{"compound": "monoclinic HfZr₅N₆", "space_group": "#10", "method": "PET-OMat-S (machine-learned potential)", "bulk elastic modulus [GPa]": 239}
{"compound": "AuSbAsBr", "space_group": "P3m1", "system": "at 2 GPa", "method": "PET-MAD-S 1.6 (machine-learned potential)", "mean atomic volume [A^3/atom]": 23.6}
{"compound": "monoclinic MnCo₂Pd₅", "space_group": "#6", "method": "r2SCAN", "density of states within about 0.2 eV of the Fermi energy [states/eV per atom]": 0.656, "spin polarization around the Fermi energy [%]": -59.58, "maximum local spin moment [Bohr magnetons]": 3.958}
{"compound": "orthorhombic Na₂MgSe₂", "space_group": "#72", "system": "[001] axis strained by +2.4%, remaining dimensions unchanged", "method": "PBEsol", "lowest zone-center optical phonon frequency (negative if imaginary) [1/cm]": -34.81, "mean high-frequency relative permittivity": 4.396, "polarization-averaged long-wavelength refractive index": 2.097}
{"compound": "cubic LuS", "space_group": "#216", "method": "revPBE", "density of states within about 0.2 eV of the Fermi energy [states/eV per atom]": 0.468, "mean magnitude of the group velocity on the Fermi surface [10⁵ m/s]": 6.102}
{"compound": "TaSSe", "space_group": "P3m1", "system": "on the lattice of HfSSe", "method": "LDA", "density of states within about 0.2 eV of the Fermi energy [states/eV per atom]": 0.782, "mean magnitude of the group velocity on the Fermi surface [10⁵ m/s]": 3.707}
{"compound": "hexagonal close-packed Al", "experiment": "Al (Fm-3m): volume = 16.60 Å³/atom (diffraction)", "method": "SCAN", "mean atomic volume [A^3/atom]": 16.4}
{"compound": "orthorhombic ordered PbHf₀.₅Ti₀.₅O₃", "space_group": "#25", "system": "biaxially strained by +2.4% in the (001) plane, cell otherwise fixed", "method": "PBEsol", "mean NN distance [Å]": 2.054, "shortest bond length from Hf to its first coordination sphere [Å]": 1.994, "largest Hf–ligand distance in the first coordination shell [Å]": 2.202}